Computed values

| formula | space group | functional | enthalpy of formation [eV atom⁻¹] | experiment |
|---|---|---|---|---|
| Rb16Li7AuAl8H48 | C2/m | r2SCANh | -0.33 | - |
| Mg3Rh3Sn | R-3m | r²SCAN | -0.58 | - |
| Rh3La7 | P63mc | r²SCAN | -0.57 | - |
| Mn4Ni2Zn3O12 | C2/c | r2SCAN+U | -1.79 | - |
| β-Mg24Y5 | - | r²SCAN | -0.06 | formation enthalpy = -217.5 kJ/mol (calorimetry) |
| Fe4Zr4Si7 | I4/mmm | r²SCAN | -0.67 | - |
| In8Ca19N7 | Fm-3m | r²SCAN | -0.84 | - |
| Sn2Al2Ca2O9 | Pbcn | r²SCAN | -2.79 | - |